First-principles data

Within r²SCAN+U, NiFeHfO5 [Pc] is found to have an atomic volume of 10.4 Å3/atom.

NaAl(SeO4)2 [C2/m] was studied in DFT-r2SCAN, where its atomic volume equals 12.6 Å3/atom.

Mn2MoO6 [P4_2/mnm] was studied in r²SCAN+U, where its atomic volume equals 10.3 Å3/atom.

Within DFT-r2SCAN, LaAgRuO4 [Pmc2_1] is found to have an atomic volume of 13.7 Å3/atom.

Ga2O3 (gallium(III) oxide) [Cmc2_1] was studied in r²SCAN+rVV10, where its atomic volume equals 14.1 Å3/atom. Experimentally, Ga2O3 (C2/m) has a volume of 10.44 Å³/atom (273 K, diffraction).

TaC2O6 [P1] was studied in r²SCAN+rVV10, where its atomic volume equals 12.8 Å3/atom.

ZnWSiN4 [R-3] was studied in DFT-r2SCAN, where its atomic volume equals 13.0 Å3/atom.

MnGeSi2N5 [P21/m] was studied in DFT-r2SCAN, where its atomic volume equals 11.1 Å3/atom.

MnIr [I4_1/amd] was studied in DFT-r2SCAN, where its atomic volume equals 13.8 Å3/atom. In experiments on MnIr (P4/mmm), the volume is 13.53 Å³/atom (diffraction).

KSb5O12 [R3m] was studied in DFT-r2SCAN, where its atomic volume equals 15.3 Å3/atom.

Within r²SCAN+rVV10, Ba2Zn4Mn2As2Te5 [P-3m1] is found to have an atomic volume of 28.8 Å3/atom.

Cu5V2O9 [P-6m2] was studied in r²SCAN+U, where its atomic volume equals 18.2 Å3/atom.

L12 Ni3Ge [Pm-3m] was studied in DFT-r2SCAN, where its atomic volume equals 11.0 Å3/atom.

Within DFT-r2SCAN, InRhTiO5 [P1] is found to have an atomic volume of 11.0 Å3/atom.

Mn2Au2O5 [R-3m] was studied in r²SCAN+U, where its atomic volume equals 12.7 Å3/atom.

Within vdW-DF-cx, GeTe (germanium monotelluride) [R-3m] is found to have an atomic volume of 27.4 Å3/atom. When GeTe (Fm-3m) is measured, the volume is 27.16 Å³/atom (diffraction).